Simulation summary

At the GGA-PBEsol level, a neutral C_N center in NbWCN (space group No. 25) (32-atom simulation cell) shows a DOS near E_F (about ±0.4 eV) of 0.161 states/eV per atom.
At the GGA-PBE level, an isolated sheet of titanium trisulfide (TiS₃) shows an EA of 5.1 eV.
According to PBE+D3(BJ), HfZrBr₄Cl₄ (space group No. 3) has an average volume per atom of 30 A^3/atom.
At the GGA-PBE level, the (100) surface of PbCd4Se5 (space group Imm2) (4.4 Å film) shows a theoretical E_g^dir of 2.101 eV.
According to DFT-LDA, the rock-salt titanium carbide(110) surface (film thickness 6.1 Å) (remark: doubtful: it includes the strain energy of another functional's geometry) has a γ_surf of 4.0 J m-2. Experimentally, TiC (Fm-3m) has a mean surface energy of 1.19 J/m² (polycrystal).
According to PET-OMat-S (machine-learned potential), YSc2N3 (space group Immm) has an average volume per atom of 13 A^3/atom.
At the GGA-PBEsol level, ScGaN₂ (space group No. 31) shows an enthalpy of formation of -1.2 eV per atom.
At the GGA-PBEsol level, the WZ aluminum arsenide(10-10) surface (film thickness 10.4 Å) shows a VBM depth below vacuum of 5.4 eV. Measurements on AlAs (F-43m) find an ionisation energy of 6 eV.
According to GGA-PBE, Au₄N₃Br₂Cl (space group No. 5) has a crystallographic density D_x of 8.184 g/cm3, a mean nearest-neighbor separation of 2.171 Å, a cell length a of 11.64 Å, a lattice constant b of 5.307 Å, a unit-cell edge length c of 8.360 Å and a lattice parameter β (conventional cell) of 126.3 °.
According to GGA-PBEsol, a neutral V_In center in In₂GeSiO₇ (space group No. 8) (33-atom simulation cell) has an avg. 1NN radial relaxation around the defect (+ outward, − inward) of 0.321 Å and a maximum host-atom displacement Δr_max of 0.656 Å.
According to r2SCAN meta-GGA, a neutral V_Ag center in AgCuAl₂O₄ (space group No. 187) (32-atom simulation cell) (remark: doubtful) has a net spin magnetic moment per cell of 0.077 Bohr magnetons and a highest spin moment of any atom of 0.084 Bohr magnetons.
According to GGA-PBEsol, the (100) face of zirconium titanate (ZrTiO₄) (space group No. 119) (film thickness 3.9 Å) has an EA of 3.6 eV.
According to DFT-LDA, Ca₂HfSnO₆ (space group No. 14) has a mixing energy relative to CaSnO₃ and CaHfO₃ in the Pnma structure of -6.455 meV/atom.
At the HSE06 hybrid DFT level, the (11-20) surface of GaAl2Sb3 (space group P3m1) (8.8 Å film) shows a VBM depth below vacuum of 5.2 eV.
At the r2SCAN meta-GGA level, the V₃B₄(100) surface (space group No. 71) (film thickness 7.4 Å) (remark: doubtful: it includes the strain energy of another functional's geometry) shows a γ_surf of 3.9 J m-2.
At the GGA-PBEsol level, aluminum oxide (Al₂O₃) (space group No. 152) shows an average volume per atom of 12 A^3/atom. Experimentally, Al2O3 (R-3c) has a volume of 8.47 Å³/atom (diffraction).
According to PBE+D3(BJ), W2MoS5Se (space group Cm) has a mean interlayer distance of 6.090 Å.
At the GGA-PBE level, the CoCuGa₃(11-20) surface (space group No. 156) (film thickness 8.2 Å) shows a work function Φ of 4.6 eV.
According to r2SCAN meta-GGA, the TiCrO₄(100) surface (space group No. 31) (film thickness 8.7 Å) has a total magnetic moment per atom of 0.3 Bohr magnetons per atom.
At the DFT-LDA level, a neutral V_N center (next to 5 Hf and 1 Zr) in Hf₃ZrC₂N₂ (space group No. 6) (supercell size: 32 atoms, reference: pure elements) (remark: doubtful: it includes the strain energy of another functional's geometry) shows a defect formation enthalpy ΔH_f of 4.4 eV.
At the r2SCAN meta-GGA level, a neutral In_Al center (site 1 of 2) in InGa₂Al₂Sb₅ (space group No. 8) (supercell size: 30 atoms, reference: pure elements) (remark: doubtful: it includes the strain energy of another functional's geometry) shows a defect formation enthalpy ΔH_f of 0.0 eV.
According to GGA-PBE, the L12 CoPd₃(111) surface (film thickness 4.5 Å) has a total magnetic moment per atom of 0.8 Bohr magnetons per atom.
At the GGA-PBE level, a slab cut parallel to the (0001) plane of GaAlO₃ (roughly 9 Å in thickness, outermost Ga sites occupied by Y) shows a mean nearest-neighbor separation of 1.899 Å, a distance between the outermost atomic planes of 8.101 Å and a distance from a substituted site to the nearest host atom in the film of 2.044 Å.
According to PET-OMat-S (machine-learned potential), YVAl₆ (space group No. 107) has an average volume per atom of 17 A^3/atom.